{"formula": "Fe3Co4", "sg": "R-3m", "xc": "LDA", "a [Å]": 2.383, "cell parameter along the c axis [Å]": 40.94, "crystal density [g/cc]": 9.982, "nearest-neighbor distance averaged over all atoms [Å]": 2.372, "shortest Fe–neighbor distance in the first coordination shell [Å]": 2.364, "maximum distance from Fe to its first-shell neighbors [Å]": 2.391}
{"formula": "NbCoB", "sg": "P-62m", "xc": "PBE", "crystal density [g/cc]": 8.200, "nearest-neighbor distance averaged over all atoms [Å]": 2.280, "mean distance between the cobalt site and the 12 closest atoms [Å]": 2.480}
{"formula": "fluorite-type barium dichloride", "case": "+1.5% uniaxial strain along [001]", "xc": "B3PW91", "calculated minimum direct energy gap [eV]": 7.398}
{"formula": "BiGa", "sg": "Fm-3m", "xc": "PBE", "crystal density [g/cc]": 8.563, "nearest-neighbor distance averaged over all atoms [Å]": 3.001, "a [Å]": 6.002, "mean distance between the gallium site and the 3 closest atoms [Å]": 3.001}
{"formula": "2H-tungsten(IV) selenide", "sg": "P6_3/mmc", "case": "+3% biaxial strain in the (0001) plane", "xc": "GFN1-xTB (tight binding)", "cell volume per atom [Å³ per atom]": 19.8, "measured": "unstrained WSe2 (P63/mmc): volume = 20.15 Å³/atom (diffraction)"}
{"formula": "LiGd5Te8", "sg": "I-4", "xc": "PBE+U", "enthalpy of formation [eV atom⁻¹]": -1.57}
{"formula": "ReSSe", "sg": "R3m", "xc": "PBE+D3(BJ)", "crystal density [g/cc]": 9.240, "nearest-neighbor distance averaged over all atoms [Å]": 2.435, "a [Å]": 3.130, "cell parameter along the c axis [Å]": 18.89, "mean distance between the rhenium site and the 6 closest atoms [Å]": 2.471}
{"formula": "Ga2AlP2As", "sg": "P3m1", "case": "-1% uniaxial strain along [1-100]", "xc": "PBE", "energy relative to the unstrained structure [meV/atom]": 0.865, "uniaxial stress σ (positive in tension) [GPa]": -1.202}
{"formula": "Sn5Ge3", "sg": "Cm", "xc": "optB88-vdW", "cell volume per atom [Å³ per atom]": 32.4}
{"formula": "Zn2SnSiO6", "sg": "R3", "case": "-2.4% biaxial strain in the (0001) plane", "xc": "mBJ", "effective mass of electrons [m₀]": 0.37}
{"formula": "HfTaO4", "sg": "P2_1/c", "xc": "r2SCAN", "remark": "doubtful: it includes the strain energy of another functional's geometry", "enthalpy of formation [eV atom⁻¹]": -3.29}
{"formula": "In3Ga3Al2Sb8", "sg": "P3m1", "xc": "r2SCAN", "remark": "doubtful: it includes the strain energy of another functional's geometry", "enthalpy of formation [eV atom⁻¹]": -0.20}
{"formula": "cubic SrTiO3", "sg": "Pm-3m", "case": "-1% uniaxial strain along [001]", "xc": "AM05", "cell volume per atom [Å³ per atom]": 11.8, "measured": "unstrained SrTiO3 (Pm-3m): volume = 11.85 Å³/atom (diffraction)"}
{"formula": "beta-tridymite SiO2", "sg": "P63/mmc", "case": "+1.6% uniaxial strain along [0001]", "xc": "PBEsol", "remark": "without LO-TO splitting", "highest optical phonon frequency at Γ [cm-1]": 1233, "measured": "unstrained SiO2 (P42/mnm): highest zone-centre phonon = 966.2 cm⁻¹ (Raman)"}
{"formula": "γ-silver sulfoiodide", "xc": "r2SCAN", "cell volume per atom [Å³ per atom]": 23.6, "measured": "volume = 23.06 Å³/atom (diffraction)"}
{"formula": "Be4ReGa", "sg": "F-43m", "xc": "AM05", "density of electronic states g(E) within roughly 0.2 eV on either side of the Fermi level [states/eV per atom]": 0.536}
{"formula": "calcium zirconium trioxide (CaZrO3)", "sg": "P3m1", "case": "+2% biaxial strain in the (0001) plane", "xc": "PBE", "cell volume per atom [Å³ per atom]": 13.1, "measured": "unstrained CaZrO3 (Pm-3m): volume = 12.99 Å³/atom (diffraction)"}
{"formula": "Ga3PAsSb", "sg": "Imm2", "xc": "HSE06@PBE", "calculated minimum direct energy gap [eV]": 1.003}
{"formula": "Zr2GeSiO8", "sg": "I-4m2", "xc": "MACE-MPA-0 (machine-learned potential)", "cell volume per atom [Å³ per atom]": 11.8}
{"formula": "CrNbN2", "sg": "P3m1", "xc": "PBE", "density of electronic states g(E) within roughly 0.2 eV on either side of the Fermi level [states/eV per atom]": 0.523, "average band velocity magnitude at EF [10⁵ m/s]": 3.370, "spin polarization near EF [%]": -5.73, "maximum local spin moment [μB]": 1.656}
{"formula": "GeSi11", "sg": "Pmm2", "xc": "PET-OMAD-S (machine-learned potential)", "remark": "without LO-TO splitting", "highest optical phonon frequency at Γ [cm-1]": 501}
{"formula": "TiV4Mo", "sg": "F-43m", "case": "+1.6% uniaxial strain along [001]", "xc": "PBE", "cell volume per atom [Å³ per atom]": 14.6}
{"formula": "Ba4BiSb", "sg": "I4mm", "case": "-1% biaxial strain in the (001) plane", "xc": "AM05", "remark": "doubtful", "density of electronic states g(E) within roughly 0.2 eV on either side of the Fermi level [states/eV per atom]": 0.541}
{"formula": "Eu4Ir7Rh3B4", "sg": "R-3m", "xc": "PBE+U", "total magnetic moment per atom [μ_B/atom]": 1.50}
{"formula": "MgO", "sg": "R-3m", "case": "+1% biaxial strain in the (0001) plane", "xc": "PBE", "effective mass of electrons [m₀]": 0.38}
{"formula": "Y3CF5", "sg": "P-62m", "xc": "r2SCAN", "a [Å]": 6.542, "cell parameter along the c axis [Å]": 3.503, "crystal density [g/cc]": 4.780, "nearest-neighbor distance averaged over all atoms [Å]": 2.273}
{"formula": "Lu8Te", "sg": "P-62m", "case": "-3% uniaxial strain along [11-20]", "xc": "r2SCAN+SOC", "density of electronic states g(E) within roughly 0.2 eV on either side of the Fermi level [states/eV per atom]": 0.840}
{"formula": "NiCu3", "sg": "Cmmm", "xc": "LDA", "calculated energy band gap [eV]": 0.00, "measured": "Cu0.75Ni0.25 (alloy, Fm-3m): band gap = 0 eV (metallic, no gap)"}
{"formula": "InGaSSe", "case": "two-dimensional crystal, +1.5% biaxial strain in its plane", "xc": "SCAN", "calculated energy band gap [eV]": 1.71}
{"formula": "GaVC2", "sg": "P6_3mc", "xc": "SevenNet-l3i5 (machine-learned potential)", "minimum optical phonon frequency ω_min at the Γ point (imaginary modes negative) [cm-1]": 61.52}
{"formula": "Mo5TiN6", "sg": "P-3m1", "xc": "PBE", "cell volume per atom [Å³ per atom]": 10.0}
{"formula": "germanium(II) telluride (GeTe)", "sg": "Ibam", "xc": "LDA", "remark": "doubtful: it includes the strain energy of another functional's geometry", "energy relative to the rock-salt phase [meV/atom]": 165.7}